Calculated properties

tetragonal Ga$_2$GeTe [#122], at 4 gigapascals / r²SCAN / lowest ω$_{opt}$(Γ) (< 0 if imaginary): 54.65 cm^-1
BeTe [F-43m], -1.5% uniaxial strain along [110] / GGA-PBEsol / lowest ω$_{opt}$(Γ) (< 0 if imaginary): 474.6 cm^-1 / average κ$_L$ at 300 K: 85.91 W/(m K) / isotopically pure lattice thermal conductivity κ$_{pure}$ at 300 K, averaged over x, y and z: 170.8 W/(m K)
FePdCu2 [P4mm] / r²SCAN / lowest ω$_{opt}$(Γ) (< 0 if imaginary): 115.3 cm^-1
trigonal Sc$_2$H$_2$ClBr$_3$ [#156] / r²SCAN+D3(BJ) / lowest ω$_{opt}$(Γ) (< 0 if imaginary): 20.60 cm^-1
orthorhombic MgAl$_2$O$_4$ [#63], uniaxial strain ε = +0.5% along [001] / r²SCAN / lowest ω$_{opt}$(Γ) (< 0 if imaginary): 118.4 cm^-1 / one-third of the trace of the high-frequency dielectric tensor: 3.090 / static refractive index n(0) averaged over directions: 1.758; vs observed: unstrained MgAl2O4 (Fd-3m): electronic permittivity 2.77 (300 K, infrared reflectance); unstrained MgAl2O4 (spinel, Fd-3m): refractive index 1.71 (at 589 nm, natural gemstone)
BaMgAgBi [F-43m] / MACE-MPA-0 (machine-learned potential) / lowest ω$_{opt}$(Γ) (< 0 if imaginary): 62.16 cm^-1
monoclinic KRbLaYTe$_4$ [#10], +1.6% biaxial (001) strain at constant perpendicular cell length / r²SCAN / lowest ω$_{opt}$(Γ) (< 0 if imaginary): 48.38 cm^-1
tetragonal AuO [#131] / BEEF-vdW / lowest ω$_{opt}$(Γ) (< 0 if imaginary): 98.46 cm^-1
rhombohedral AlBN$_2$ [#160], at 20 gigapascals / r²SCAN / lowest ω$_{opt}$(Γ) (< 0 if imaginary): 154.3 cm^-1 / average κ$_L$ at 300 K: 99.57 W/(m K) / phonon thermal conductivity perpendicular to the c-axis at 300 K: 115.6 W/(m K) / isotopically pure lattice thermal conductivity κ$_{pure}$ at 300 K, averaged over x, y and z: 102.6 W/(m K)
monoclinic Li$_3$PTeSe$_3$ [#8], -0.75% (100) biaxial strain / r²SCAN / lowest ω$_{opt}$(Γ) (< 0 if imaginary): 47.67 cm^-1 / one-third of the trace of the high-frequency dielectric tensor: 5.240 / static refractive index n(0) averaged over directions: 2.289
trigonal Sn$_2$GeC$_9$ [#156] / HSE / lowest ω$_{opt}$(Γ) (< 0 if imaginary): -72.12 cm^-1
rhombohedral Ir$_2$NiAu$_2$ [#166], in the Ir$_2$Cu$_2$Ni lattice / GGA-PBEsol / lowest ω$_{opt}$(Γ) (< 0 if imaginary): 73.84 cm^-1